Calculated properties

cobalt monoxide (No. 160), biaxial ε_∥ = -3%, (0001) plane; PBEsol (remark: doubtful: the cells may differ in a second way, such as a distortion that only some of them made, so their differences needn't come from the stated change); largest spin moment on one atom 1.970 μB [measured: unstrained CoO (Fm-3m): ordered moment 3.8 μB (for Co, bulk)]
rock-salt scandium mononitride, biaxial ε_∥ = +1.2%, (001) plane; PBE; density 4.206 g/cm³; mean distance to the nearest neighbour 2.239 Å; shortest distance from Sc to its first shell of neighbours 2.239 Å; longest distance from Sc to its first shell of neighbours 2.280 Å; strain normal to the (001) plane -0.622 % [measured: unstrained ScN (B1, Fm-3m): density 4.21 g/cm³]
ordered Cd₀.₂₅Zn₀.₇₅S (No. 156), biaxial ε_∥ = +3%, (0001) plane; PBE0@PBE; computed band gap 3.30 eV [measured: Cd0.25Zn0.75S (alloy, P63mc): band gap 3.2 eV (film, optical absorption)]
wurtzite GaP (P63mc); PET-MAD-S 1.6+D3(BJ) (machine-learned potential) (remark: without LO-TO splitting); highest zone-center phonon 370 cm-1 [measured: GaP (F-43m): highest zone-centre phonon 366 cm⁻¹ (300 K, infrared reflectivity)]